Simulation summary

compound	space group	case	observed	method	remark	result
C15 TiCr2	-	Cr-site Mn (MnCr), 1/16 substitution	-	r²SCAN+rVV10	-	substitution energy -0.36 eV
Hf4SSe4Te3	P1	Ta substituting for Hf (next to 2 Se and 4 Te), 1 in 8	-	r²SCAN+D3(BJ)	-	lattice constant a 3.770 Å; lattice parameter b 6.522 Å; cell length c 13.46 Å; doped-site bond distance d_avg, averaged over the 6 nearest neighbours 2.741 Å; lattice volume change on a per-atom basis -1.973 %
Ca4Sb2S	I-42d	Bi substituting for Sb, 1 in 8	-	vdW-DF	-	calculated largest gap near E_F 1.149 eV; calculated ε(lowest unoccupied) − ε(highest occupied) 1.149 eV
Nb4Si4BiSb3	I4mm, no. 107	-	-	DFT (r2SCAN)	-	cell volume per atom 18.6 A^3/atom
ZrMoO4	I41/amd, no. 141	(110) surface, 8.8 Å slab	-	hybrid DFT (HSE06)	-	average nearest-neighbor distance 2.072 Å; film thickness t from the outermost nuclear positions 7.112 Å; smallest interatomic separation 1.994 Å
TaMo3S4Se4	P1	As substituting for Se (site 3 of 4), 1 in 8	-	HSE06+D3(BJ)	-	average DOS within approximately ±0.4 eV of the Fermi level 0.295 states/eV per atom
Mg6RhBi2	P-62m, no. 189	(10-10) surface, 21.1 Å slab	-	DFT (r2SCAN)	-	average DOS within approximately ±0.2 eV of the Fermi level 0.223 states/eV per atom
Mo4Pd7Pt	C2, no. 5	-	-	DFT (r2SCAN)	-	cell volume per atom 14.9 A^3/atom
RhCo4Al5	P4/mmm, no. 123	(110) surface, 8.1 Å slab	-	DFT (r2SCAN)	-	average DOS within approximately ±0.2 eV of the Fermi level 0.556 states/eV per atom
ordered Hf0.75Zr0.25S1.75Se0.25	Pm, no. 6	Hf-site Pt (PtHf) (site 2 of 3), 1/6 substitution	-	mBEEF	doubtful: it includes the strain energy of another functional's geometry	substitution energy 5.04 eV
ScAg2Zn	Cmcm, no. 63	(001) surface, 6.9 Å slab	-	DFT (LDA)	doubtful: it includes the strain energy of another functional's geometry	surface energy 1.64 J m-2
CaAgF4	I41/a, no. 88	(110) surface, 8.1 Å slab	-	hybrid DFT (HSE06)	-	electron affinity χ 7.57 eV
Ba2TiSnO6	Fm-3m, no. 225	O-site P (PO), 1/24 substitution	-	HLE17	-	net magnetic moment of the simulation cell (spin only) 1 Bohr magnetons; largest on-site spin moment 0.421 Bohr magnetons
HfNiAl	P-62m, no. 189	-	-	MGGAC	-	average DOS within approximately ±0.4 eV of the Fermi level 0.392 states/eV per atom
MnAl6Si2	P-62m, no. 189	(10-10) surface, 5.9 Å slab	-	DFT (r2SCAN)	-	calculated band gap E_g 0.00 eV
LaIrGeN	P4/nmm, no. 129	(100) surface, 12.1 Å slab	-	DFT-PBEsol	-	average DOS within approximately ±0.2 eV of the Fermi level 0.303 states/eV per atom
MgPb2S3	P-3m1, no. 164	(10-10) surface, 13.8 Å slab	-	DFT (LDA)	-	electron affinity χ 4.02 eV
HfSn3S7Se	R3m, no. 160	-	-	optB86b-vdW	-	calculated largest gap near E_F 0.589 eV; calculated ε(lowest unoccupied) − ε(highest occupied) 0.589 eV
UAsS	P4/nmm, no. 129	-	ordered moment = 1.14 μB (for U, neutron diffraction)	hybrid DFT (HSE06)	-	average DOS within approximately ±0.4 eV of the Fermi level 0.387 states/eV per atom; spin polarisation in the vicinity of the Fermi level 61.16 %; largest on-site spin moment 2.278 Bohr magnetons
BaPt2Al2	I4/mmm, no. 139	(101) surface, 8.0 Å slab	-	hybrid DFT (HSE06)	-	calculated band gap E_g 0.00 eV
RuNi2Pt3	Amm2, no. 38	-	-	hybrid DFT (HSE06)	doubtful: it includes the strain energy of another functional's geometry	formation energy referenced to the Amm2 phases of RuNi5 and RuPt5 -250.7 meV/atom
Co3PtAl4	P4/mmm, no. 123	Al-site Si (SiAl), 1/16 substitution	-	r²SCAN+SOC	doubtful: it includes the strain energy of another functional's geometry	substitution energy 0.59 eV
ordered MgSn0.5Si0.5As2	I-4, no. 82	-	-	HSE12	-	conduction-band effective mass 0.15 mₑ
CoNi	P-6m2, no. 187	-	CoNi (alloy, Fm-3m): ordered moment = 1.8 μB (for Co, neutron diffuse scattering)	BEEF-vdW	-	average DOS within approximately ±0.2 eV of the Fermi level 1.029 states/eV per atom; mean magnitude of the group velocity on the Fermi surface 3.211 10⁵ m/s; spin polarisation in the vicinity of the Fermi level -72.37 %; largest on-site spin moment 1.658 Bohr magnetons